Simulation summary

r²SCAN gives tetragonal MoHf2Si2 [#127] a magnetic moment of 0.00 μB per atom. G0W0 with spin-orbit coupling predicts that monoclinic HfAg2I2Cl4 [#13] has a computed band gap of 3.33 eV. HSEsol gives triclinic In4Cd7CuAg4Se15I [#1] a volume of 27.5 Å³ per atom. HSE06 predicts that half-Heusler zirconium nickel tin [#216] has a magnetic moment of 0.00 μB per atom. r²SCAN+rVV10 gives orthorhombic AgBa8Li3Na4Te8F8(012) [#25] a surface energy of 0.48 J/m². r²SCAN predicts that rhombohedral SnTiO3 [#160] has a density of 5.64 g/cm³, an energy above competing phases of 113 meV/atom and a cohesive energy of 5.74 eV/atom. r²SCAN gives Ba2Sc8Mg7Zr16C19 [P-3m1] a magnetic moment of 0.00 μB per atom. r²SCAN+rVV10 gives tetragonal Al6Ga2Ru7Li2Na2 [#129] (no spin) a formation energy of -0.50 eV per atom. HSE06 predicts that rhombohedral NaAsS2 [#148] has a computed band gap of 3.28 eV. Experiment gives NaAsS2 (P21/c) a band gap of 2.23 eV. r²SCAN predicts that monoclinic Ca3Si2Se6(001) [#12] has a surface energy of 0.41 J/m². r²SCAN gives trigonal Ir11TcCa12 [#162] a bulk modulus of 82 GPa. r²SCAN+U gives trigonal gallium vanadate (GaVO4) [#152] a volume of 15.4 Å³ per atom. HSE06 predicts that monoclinic Sn7O8 [#14] has a computed least direct gap of 1.42 eV. r²SCAN predicts that tetragonal NiTa4Si [#124] has a density of 14.23 g/cm³, a cohesive energy of 7.30 eV/atom and a states at Fermi level of 0.692 per eV per atom. HSE06 predicts that BiRhO3 [Cmcm] has a computed least direct gap of 2.33 eV. r²SCAN gives cubic RhNiMg2 [#225] a magnetic moment of 0.00 μB per atom. r²SCAN gives triclinic Bi2Ca7S10 [#2] a volume of 24.6 Å³ per atom. r²SCAN predicts that orthorhombic LaB2C(011) [#55] has a work function of 2.41 eV. r²SCAN+U+rVV10 gives CuTaO4 [Imma] a computed band gap of 0.48 eV. r²SCAN+U predicts that Pb4Fe3O8Cl [P4/mbm] has a largest atomic moment of 3.92 μB, a magnetisation of 0.00 T and a lead of parallel spins over the best other order of -245 meV per magnetic atom. When Pb4Fe3O8Cl (P4/mmm) is measured, the ordered moment is 3.94 μB (for Fe, 10 K, neutron powder diffraction). r²SCAN predicts that Sr3B2N4 [Pm-3m] has a volume of 16.5 Å³ per atom. HSE06 gives cubic hafnium ditelluride (HfTe2) [#227] a computed band gap of 0.00 eV. HSE06 predicts that rhombohedral ZrSrN2 [#166] has a magnetic moment of 0.00 μB per atom. r²SCAN gives orthorhombic Pt3Sm2Ge5 [#72] a density of 10.98 g/cm³, an energy above competing phases of 20 meV/atom and a states at Fermi level of 0.25 per eV per atom.